Simulation summary

[r2SCAN+U] monoclinic manganese oxyhydroxide [Cm, #8]: volume = 9.3 Å³ per atom [experiment: MnO(OH) (Pnma): volume 8.72 Å³/atom (diffraction)]
[r2SCAN] NaMnCr3S6 [C2]: largest atomic moment = 4.38 μB, magnetisation = 0.83 T, lead of parallel spins over the best other order = 9 meV per magnetic atom
[r2SCAN+rVV10] orthorhombic Tl₂HgTe₄ [Fddd, #70]: density = 7.67 g/cm³, energy above competing phases = 43 meV/atom, cohesive energy = 2.38 eV/atom, states at Fermi level = 0.05 per eV per atom
[r2SCAN] orthorhombic Mn₃Zn₃SiAs₂ [Amm2, #38]: largest atomic moment = 4.03 μB, magnetisation = 0.30 T, size of the spin polarisation at Fermi level = 32 %, lead of parallel spins over the best other order = -73 meV per magnetic atom
[r2SCAN+rVV10] LiMnP [P4/nmm]: density = 3.18 g/cm³, energy above competing phases = -78 meV/atom, cohesive energy = 3.63 eV/atom [experiment: density 3.05 g/cm³ (LiMnP type, measured density)]
[r2SCAN] orthorhombic Cu₂ZnMn₂Se₄ [Fmm2, #42]: largest altermagnetic splitting = 0.28 eV, mean altermagnetic splitting = 0.046 eV, lead of the best altermagnetic order over the best other = 5.9 meV per magnetic atom
[r2SCAN+rVV10] rhombohedral Ca₂Y₂Te₅ [R3̄m, #166]: net moment = 0.00 μB per atom
[HSE06 with spin-orbit coupling] BiTeBr [P3m1]: computed band gap = 0.62 eV [experiment: band gap 0.54 eV]
[r2SCAN] CuHgPS4 [I-4]: electronic permittivity by r2SCAN = 7.17
[r2SCAN] cubic Cs₂TeF₆ [Fm3̄m, #225]: bulk modulus = 14 GPa
[r2SCAN] orthorhombic Mn₃Se₄ [Cmmm, #65]: volume = 21.2 Å³ per atom
[r2SCAN] rhombohedral CsRh₃PbTe₂ [R3̄m, #166]: density = 6.78 g/cm³, cohesive energy = 3.76 eV/atom, states at Fermi level = 0.68 per eV per atom
[r2SCAN] Na3(HSO4)(SO4)·2H2O [P1]: volume = 11.3 Å³ per atom
[r2SCAN] GdIr3BeB [P63/mmc]: net moment = 1.20 μB per atom
[r2SCAN+rVV10] MnAlSi [P4/nmm]: volume = 13.8 Å³ per atom
[PBE] rhombohedral cadmium thioaluminate [R3m, #160]: energy of formation = -0.88 eV per atom
[r2SCAN] K3Sb2 [P4/mbm]: largest atomic moment = 0.07 μB, magnetisation = 0.02 T, size of the spin polarisation at Fermi level = 52 %, lead of parallel spins over the best other order = 5 meV per magnetic atom
[r2SCAN] SrSc2ThO6 [P4/nbm]: net moment = 0.00 μB per atom
[r2SCAN] tetragonal Be₂B₂O₃ [I4₁/amd, #141]: volume = 6.9 Å³ per atom
[r2SCAN] Rb3NiO2 [P3121]: largest atomic moment = 0.82 μB, magnetisation = 0.00 T, lead of parallel spins over the best other order = -8 meV per magnetic atom
[r2SCAN+U] MgMn2Cr2O8 [Imm2]: density = 4.33 g/cm³, energy above competing phases = 28 meV/atom
[PBE] ZrFe6Co4Zn [P-4m2]: volume = 12.3 Å³ per atom
[r2SCAN] tetragonal CaIr₃In₄ [P4/mmm, #123]: bulk modulus = 116 GPa
[r2SCAN] monoclinic Li₁₀Hg₂S₇ [Cm, #8]: density = 3.42 g/cm³, energy above competing phases = 19 meV/atom, cohesive energy = 3.19 eV/atom
[r2SCAN] CaB2O4 [Ama2]: net moment = 0.00 μB per atom
[PBE] monoclinic cesium chromium tribromide [C2/c, #15]: density = 4.07 g/cm³, energy above competing phases = 55 meV/atom, cohesive energy = 2.95 eV/atom
[HSE06] trigonal KPbIO₆ [P312, #149]: computed band gap = 3.10 eV
[HSE06] tetragonal LiTaO₂F₂ [I4̄m2, #119]: bulk modulus in HSE06 = 75 GPa, shear modulus in HSE06 = 50 GPa, Young's modulus in HSE06 = 123 GPa
[HSE06] trigonal Na₂Al₂O(BO₃)₂ [P312, #149]: computed least direct gap = 6.22 eV
[r2SCAN] monoclinic RbFeSe₂ [C2/c, #15]: energy of formation = -0.95 eV per atom
[r2SCAN] GdHg2In5 [I4/mmm]: energy of formation = -0.21 eV per atom
[r2SCAN+rVV10] monoclinic Pb₂₅O₄₂ [Cm, #8], no spin: bulk modulus = 25 GPa